DFT results

Compound; Symmetry; System; Theory; Remark; Calculated band gap [eV]; experimental value
PdSnS4; C2/m; -; HSE06+D3(BJ); -; 1.12; -
Ti₂ZnN MAX phase; -; -; r2SCAN+SOC; -; 0.00; -
GaAl₂P₃; I4̄m2; at 1 GPa; PBE0; -; 2.89; -
CsNbS₃; Amm2; -; DFT (r2SCAN); doubtful: it relaxed to a cell whose proportions differ from the given one's by over 8%; 1.54; -
Ba₂ScTaO₆; C2/m; -; M05; -; 5.68; Ba2ScTaO6 (Fm-3m): band gap 4.66 eV (powder, diffuse reflectance)
Ti₄SiGe₃Te₄; I4̄2m; -; hybrid DFT (HSE06); -; 0.00; -
Mn₂CrSn; F4̄3m; -; hybrid DFT (HSE06); -; 0.00; -
ScIn2AlN4; I-4; -; CAM-B3LYP; -; 5.74; -
CaVZnF₆; P312; -; hybrid DFT (HSE06); -; 2.93; -
La₂InFeO₆; R3̄; on the lattice of La2GaFeO6; DFT (LDA); -; 0.21; -
Sr₆CuN; C2/m; -; r2SCAN+D3(BJ); -; 0.00; -
NaSe; P6₃/mmc; -; SOGGA11-X; -; 3.30; -